compound, space group, system, measured, functional, remark, result
AlAsSiS, P3m1, -, -, PET-MAD-S 1.6+D3(BJ) (machine-learned potential), -, bulk modulus 38 GPa
TaAg8, I4/mmm, -, -, TM, -, formation energy 0.25 eV per atom
trigonal Sc6IrTe2, "P31m, No. 157", "lead dopant on an iridium site, 1 in 6", -, DFT-r2SCAN, -, density of states within about 0.4 eV of the Fermi level 0.944 states/eV per atom
Hf3Si, -, "(100) film, about 11 Å thick, with Zr for the outermost Hf", -, DFT-PBEsol, -, density of states within about 0.2 eV of the Fermi level 0.926 states/eV per atom
tetragonal Fr2RbNbTe4, "I-42m, No. 121", "(100) surface plane, 18.4 Å film", -, DFT-HSE06, "doubtful: the cells may differ in a second way, such as a distortion that only some of them made, so their differences needn't come from the stated change", electron affinity 3.34 eV
PdIn, P213, "(001) surface, 7.8 Å film", -, DFT-PBEsol, -, surface energy 1.05 J/m²
hexagonal Mo4InGeC2, "P-6m2, No. 187", "(11-20) surface plane, 6.2 Å film", -, DFT-HSE06, -, theoretical band gap 0.00 eV
monoclinic ordered IrI2.5Br0.5, "Cm, No. 8", -, -, DFT-HSE06, doubtful, hole mass (harmonic mean over directions) 1.698 m_e
cubic Nb4Mn4Ru4AlGa3, "P-43m, No. 215", -, -, OFR2, doubtful: it includes the strain energy of another functional's geometry, formation energy -0.33 eV per atom
tetragonal TaV2Mn3, "P4/mmm, No. 123", -, -, DFT-PBEsol, -, formation energy -0.27 eV per atom
La3CoAl3Si2, -, "(10-10) thin film, about 12 Å thick (on the ordered crystal's own axes)", -, rMS-RPBEl, -, work function 2.53 eV
Ga2SeS, Pmn21, "sheet, 2 layers", -, PET-OMat-S+D3(BJ) (machine-learned potential), -, cleavage energy 0.28 J/m²
Sc2Co2Zn, Immm, -, -, PET-OMat-S (machine-learned potential), -, bulk modulus 111 GPa
cubic Ir7In, "Fm-3m, No. 225", -, -, DFT-r2SCAN, -, lattice constant a 7.784 Å
orthorhombic HfTaW2Si2, "Fmm2, No. 42", "neutral hafnium vacancy, 36-atom cell, from the pure elements", -, PET-MAD-S 1.6 (machine-learned potential), -, formation energy 2.22 eV
orthorhombic Rb2CuCl2Br2, "Cmce, No. 64", -, "optical gap = 1.88 eV (powder, called the band gap by the source)", DFT-PBEsol, doubtful: the gap is so narrow that the bands may be crossed or inverted, theoretical band gap 0.06 eV
rhombohedral Sc2NO, "R-3m, No. 166", "lutetium dopant on a scandium site, 1 in 26", -, optB88-vdW, doubtful: it includes the strain energy of another functional's geometry, substitution energy 0.57 eV
orthorhombic CsI2Br, "Pnma, No. 62", "(001) surface plane, 14.5 Å film", -, r2SCAN+D4, -, ionization potential 6.27 eV
Pd5SnSe, P4/mmm, "Mn substituting for Sn, 1 in 4", -, DFT-PBEsol, -, density of states within about 0.4 eV of the Fermi level 0.519 states/eV per atom; spin polarisation near the Fermi level -1.37 %; net spin moment of the cell 4.751 μB; largest spin moment on one atom 4.180 μB
triclinic ordered AlAs0.625Sb0.375, "P1, No. 1", -, -, r2SCAN-L, -, theoretical widest gap near the Fermi level 1.251 eV; theoretical gap between filled and empty levels 1.251 eV
Ti2MoNi9, P4/mmm, "neutral Ni-on-Ti antisite, 48-atom cell, from the pure elements", -, DFT-r2SCAN, -, formation energy 0.80 eV
monoclinic Pt2Te3, "C2/m, No. 12", "bismuth dopant on a platinum site (next to 6 Te), 1 in 12", -, r2SCAN+D3(BJ)-ATM, doubtful: it includes the strain energy of another functional's geometry, substitution energy 1.93 eV
Zr2TiSi2, P4/mbm, -, -, PET-OMAD-S (machine-learned potential), -, elastic Debye temperature 459.9 K
tetragonal TiTaSn4, "I4/mcm, No. 140", "bismuth dopant on a tantalum site, 1 in 4", -, r2SCAN+SOC, -, substitution energy 1.53 eV
Sc6SnSe5, C2/m, "neutral Sn-on-Se antisite (site 1 of 3), 36-atom cell", -, DFT-r2SCAN, -, density of states within about 0.4 eV of the Fermi level 0.472 states/eV per atom
orthorhombic ordered CdS0.6Te0.4, "Imm2, No. 44", "(100) surface plane, 4.3 Å film", -, DFT-HSE06, -, ionization potential 6.30 eV
orthorhombic TlPS3, "Immm, No. 71", -, volume = 24.65 Å³/atom (diffraction), DFT-r2SCAN, -, volume 25.6 Å³ per atom
GdHg, Pm-3m, "(110) surface, 13.1 Å film", -, DFT-PBEsol, -, net magnetic moment 3.68 μB per atom
rhombohedral HgZn2S2Se, "R3m, No. 160", "(11-20) surface plane, 9.8 Å film", -, DFT-r2SCAN, -, surface energy 0.23 J/m²
rhombohedral ordered Sn0.5Ge0.125Si0.375, "R3m, No. 160", "aluminum dopant on a tin site (site 1 of 4), 1 in 16", -, rMS-RPBEl, -, density of states within about 0.4 eV of the Fermi level 0.172 states/eV per atom
In2PSb, P-3m1, "neutral P vacancy (site 1 of 2), 36-atom cell", -, r2SCAN+SOC, -, density of states within about 0.4 eV of the Fermi level 0.386 states/eV per atom
triclinic Lu4Zr3O12, "P-1, No. 2", "scandium dopant on a zirconium site (site 2 of 2), 1 in 6", -, DFT-r2SCAN, -, substitution energy 2.68 eV